First-principles data

compound, symmetry, case, functional, remark, result, measured
HfZr4, #71, -1% isotropic strain within the (010) plane, r2SCAN+SOC, -, DOS within ~0.2 eV of EF 0.808 states/eV per atom; strain energy per atom 2.853 meV/atom; average of the two in-plane principal stresses (tension taken as positive) -2.146 GPa, -
KGaBr3, C2/m, -, PET-OMat-S (machine-learned potential), -, formation energy from the elements -1.35 eV atom⁻¹, -
GeInLa2, #225, -, DFT-LDA, -, calculated band gap 0.00 eV, -
Au5Pd3Pt4, #8, -, EAM (force field), -, isotropic aggregate VS 1.466 km s⁻¹; Debye temperature from elastic wave velocities 197.4 K, -
Hg2Mg4SeTe5, #156, "ε_[11-20] = -0.8%, uniaxial", PET-OMat-S (machine-learned potential), -, min. optical phonon freq. at Γ (imag. as negative) 15.60 cm⁻¹, -
PdAu2In, Fm-3m, -, GGA-PBEsol, -, min. optical phonon freq. at Γ (imag. as negative) 93.59 cm⁻¹, -
MgSSe4Zn4, #160, -, r2SCAN meta-GGA, -, mean atomic volume 22.7 A^3/atom, -
Cu2In2MgS5, #8, "(010) plane strained biaxially by +4.5%, remaining dimensions unchanged", r2SCAN meta-GGA, without LO-TO splitting, highest Γ-point phonon frequency 332 cm⁻¹, -
InMo3, #223, -, HSE06 hybrid DFT, -, min. optical phonon freq. at Γ (imag. as negative) 97.36 cm⁻¹, -
SeZr, #129, -, r2SCAN+D3(BJ), -, unit-cell parameter a 3.638 Å; lattice constant c 6.109 Å; volumetric mass density 6.991 g/cc; average nearest-neighbor distance 2.731 Å; mean bond length at the Se site for 5-fold coordination 2.761 Å, -
InLaSnSr, #216, -, PET-OMat-S (machine-learned potential), -, formation energy from the elements -0.54 eV atom⁻¹, -
8H-ZnS, P63mc, at 6 GPa, GGA-PBEsol, without LO-TO splitting, highest Γ-point phonon frequency 369 cm⁻¹, ZnS (F-43m) at ambient pressure: highest zone-centre phonon 277 cm⁻¹ (Raman scattering at room temperature)
Cl6HgNa2Pb, #146, -, r2SCAN meta-GGA, -, unit-cell parameter a 7.023 Å; lattice constant c 18.93 Å; volumetric mass density 4.105 g/cc; average nearest-neighbor distance 2.715 Å; shortest Pb–neighbor distance in the first coordination shell 2.833 Å; longest Pb–neighbour distance in the first coordination sphere 2.968 Å, -
MoAlO4, Cmmm, -, r2SCAN meta-GGA, -, "DOS within ~0.2 eV of EF 0.212 states/eV per atom; directionally averaged bare plasma frequency 2.504 eV; product of resistivity and electron mean free path, averaged over directions 34.63 10⁻¹⁶ Ω m²", -
F4La2S2Sr, #139, +1% isotropic strain within the (001) plane, HSE06 hybrid DFT, -, calculated band gap 2.78 eV, -
F5SrTi, #15, pressurized to 6 GPa, HSE06 hybrid DFT, without LO-TO splitting, highest Γ-point phonon frequency 605 cm⁻¹, -